Within r²SCAN+SOC, PdPtTiMg (space group F-43m) is found to have an average volume per atom of 16 A^3/atom.

Within PBEsol+U, Ti2LaBaO5 (space group P4/mmm) is found to have an average volume per atom of 13 A^3/atom.

Within r²SCAN, calcium titanate (space group Imma) is found to have an average electronic part of the relative permittivity of 5.630 and an isotropically averaged refractive index n(λ → ∞) of 2.373. In experiments on CaTiO3 (orthorhombic, Pnma), the refractive index is 2.33 (at 589 nm). In experiments on CaTiO3 (perovskite, Pnma), the electronic permittivity is 6.3.

Within PET-MAD-S 1.6+D3(BJ) (machine-learned potential), Al5N2P3 (space group R3m) is found to have a minimum optical phonon frequency ω_min at the Γ point (imaginary modes negative) of 82.03 cm^-1.

Cu2SrO3 (space group Cmmm) (under 15 GPa) was studied in vdW-DF-C09, where its calculated VBM–CBM gap equals 0.0 eV.

Sc6Sn2SiTe3 (space group C2/m) (at 1 GPa) was studied in r²SCAN, where its average DOS within approximately ±0.4 eV of the Fermi level equals 0.243 states/eV per atom.

RuRhTa2 (space group P4/mmm) was studied in HSE, where its c33 equals 406.9 GPa, its c44 equals 43.26 GPa, its ν_VRH equals 0.396, its longitudinal wave speed cL in a polycrystal equals 4.791 km/s, its transverse elastic wave velocity in the polycrystal equals 1.987 km/s and its elastic-constant Debye temperature TD equals 267.3 K.

BaRhIrGa2 (space group I-4m2) was studied in PET-OMat-S (machine-learned potential), where its c44 equals 36.70 GPa, its ν_VRH equals 0.220, its longitudinal wave speed cL in a polycrystal equals 3.399 km/s, its transverse elastic wave velocity in the polycrystal equals 2.037 km/s and its elastic-constant Debye temperature TD equals 241.6 K.

IrO2 (space group P42/mnm) (-2% uniaxial strain along [110]) was studied in mBEEF, where its calculated VBM–CBM gap equals 0.0 eV. Experimentally, unstrained IrO2 (rutile, P42/mnm) has a band gap of 0 eV (metallic, no gap).

AlGa5Sb4As2 (space group P3m1) was studied in r²SCAN, where its average volume per atom equals 27 A^3/atom.

Within r²SCAN+rVV10, Ta4Se3S5 (space group P3m1) (on the lattice of Pd4Se3S5) is found to have an average DOS within approximately ±0.4 eV of the Fermi level of 0.600 states/eV per atom.

ordered SrRu2SiAs0.5P0.5 (space group Amm2) (uniaxial strain ε = -3% along [010]) was studied in GGA-PBEsol (remark: without LO-TO splitting), where its highest Γ-point phonon frequency equals 405 cm^-1.

Within HISS, AlLa (space group Pm-3m) is found to have a calculated VBM–CBM gap of 0.0 eV. In the lab, AlLa (Cmcm) shows a band gap of 0 eV (a metal, no gap).

Within GGA-PBEsol, Co8N (space group Fm-3m) (keeping the Mn8N lattice) is found to have a minimum optical phonon frequency ω_min at the Γ point (imaginary modes negative) of 114.4 cm^-1.

WPtCuZn (space group F-43m) was studied in HSE, where its formation enthalpy equals 0.1 eV per atom.

ordered TiSi0.5Ge0.5Te (space group P-4m2) was studied in vdW-DF3-opt2 (remark: doubtful: it relaxed to a cell whose proportions differ from the given one's by over 8%), where its average volume per atom equals 20 A^3/atom.

Within HSE, Nb5Ta (space group Cmmm) is found to have an average DOS within approximately ±0.2 eV of the Fermi level of 1.191 states/eV per atom.

CsNbCl6 (space group R-3) (at 8 GPa) was studied in GAM, where its average volume per atom equals 23 A^3/atom.

Within HSE, Ga2BiSbSe8 (space group Cmmm) is found to have an average DOS within approximately ±0.4 eV of the Fermi level of 0.403 states/eV per atom.

tantalum diboride (space group Pmmn) was studied in GGA-PBEsol, where its longitudinal wave speed cL in a polycrystal equals 6.546 km/s, its transverse elastic wave velocity in the polycrystal equals 3.773 km/s and its elastic-constant Debye temperature TD equals 573.3 K. In experiments on TaB2 (P6/mmm), the Debye temperature is 545 K.

BiLu2AsO8 (space group C2) was studied in GGA-PBEsol, where its εs equals 20.

hexagonal lithium peroxide (space group P6_3/mmc) was studied in r²SCAN, where its minimum optical phonon frequency ω_min at the Γ point (imaginary modes negative) equals 135.6 cm^-1, its average electronic part of the relative permittivity equals 2.878, its isotropically averaged refractive index n(λ → ∞) equals 1.696 and its Δn (ne − no) equals 0.303.

TlInSeCl6 (space group I-4) (-1.6% uniaxial strain along [001]) was studied in HSE, where its calculated direct band gap equals 3.137 eV.

Hf4N2AsTe (space group P-6m2) (keeping the Hf4C2AsTe lattice) was studied in HSEsol, where its calculated VBM–CBM gap equals 0.0 eV.